When NaIn3As2Se2 (space group P-4m2) is calculated with r2SCAN+rVV10, the volume is 29.2 Å³/atom.

We ran r2SCAN+U on Ni7MnTa16O48 (space group C2/m) and found that its modulus of elasticity in shear is 94 GPa and its tensile modulus is 245 GPa.

We ran the study of adsorption in HSE06 (starting from r2SCAN+rVV10's structures) on the half-Heusler NbRuSb (110) surface (remark: at this coverage) and found that its ΔE_H* (HSE06) is -0.79 eV.

We ran RPA, on RPBE's structures on the Sc2Rh6P (111) surface (space group Fm-3m) and found that its ΔE_ads of CO at the RPA level is -2.05 eV.

We ran HSE06 on Nd2MgSnO6 (space group P21/c) and found that its volume is 12.6 Å³/atom.

We ran r²SCAN on Li2Tl2SnTe4 (space group Fmm2) and found that its ion-clamped dielectric constant (r²SCAN) is 9.73.

When Ca2GaGeN (space group P21/m) is calculated with r²SCAN, the theoretical density is 3.90 g/cm³, the energy above the convex hull of competing phases is -25 meV/atom and the cohesive energy of the solid is 3.99 eV per atom.

When Pt2Au (space group P-3m1) is calculated with revTPSS, the magnetic moment is 0.00 μ_B/atom.

We ran optB88-vdW on Bi2GeTe4 (space group R-3m) and found that its ΔH_f is -0.19 eV per atom. Experiment gives it a formation enthalpy of -149.8 kJ/mol (powder, 298 K, EMF of concentration cells).

When La3NbO7 (space group Cmcm) is calculated with G0W0@r2SCAN (with r2SCAN's spin-orbit coupling added), the theoretical minimum direct band gap (G0W0+SOC) is 4.94 eV and the theoretical direct QP gap minus fundamental QP gap (G_0W_0, SOC included) is 0.09 eV.

We ran r²SCAN on K2PdSe2 (space group Immm) and found that its magnetic moment is 0.00 μ_B/atom.

When FeVO4-II is calculated with r2SCAN+U, the theoretical bandgap is 2.42 eV. In the lab, FeVO4 (phase I, P-1) shows a band gap of 2.1 eV.

When In4Te3 (space group Pnnm) is calculated with r²SCAN, the magnetic moment is 0.00 μ_B/atom.

When As substituting for Se (As_{Se}) in AgInSiSe4 (space group I-4) is calculated with the study of a defect (r2SCAN+rVV10, against HSE06's band edges), the formation energy of the defect with the Fermi level at mid-gap, under growth conditions that favour it is 0.98 eV.

When the (103) surface of DyNi2P2 (space group I4/mmm) is calculated with the study of adsorption in HSE06+D4 (starting from r2SCAN's structures), the COOH adsorption energy (HSE06+D4) is -1.65 eV, the E_ads(COOH) − E_ads(HCOO) (HSE06+D4) is 1.18 eV and the HCOO adsorption energy (HSE06+D4) is -2.83 eV.

We ran DD-r2SCANH with spin-orbit coupling on AgGa5S8 (space group P-42m) and found that its theoretical bandgap is 2.80 eV.

We ran r²SCAN on Hf2TcRu (space group Fm-3m) and found that its volume is 16.9 Å³/atom.

We ran HSE06 on CsGdMgS3 (space group Cmcm) and found that its theoretical bandgap is 3.87 eV.

When the (130) surface of Sc6GaS4 (space group Cmcm) is calculated with PBEsol, the surface energy γ is 0.91 J/m².

When TlY4N3 (space group P63/mmc) is calculated with r²SCAN, the modulus of elasticity in shear is 78 GPa and the tensile modulus is 193 GPa.

We ran PBEsol on hexagonal WC (space group P-6m2) and found that its theoretical density is 15.81 g/cm³, its energy above the convex hull of competing phases is -168 meV/atom and its N(E_F) is 0.15 per eV per atom. When it is measured, the density is 15.6 g/cm³ (298 K).

When LiSbF4 (space group P21/c) is calculated with r2SCAN+rVV10, the ΔH_f is -2.73 eV per atom.

We ran r2SCANh on Ag8ScGa7O16 (space group C2/m) and found that its volume is 12.1 Å³/atom.

We ran RPBE on the Gd3MgO (100) surface (space group Pm-3m) and found that its DFT-RPBE adsorption energy E_ads of H is -0.56 eV.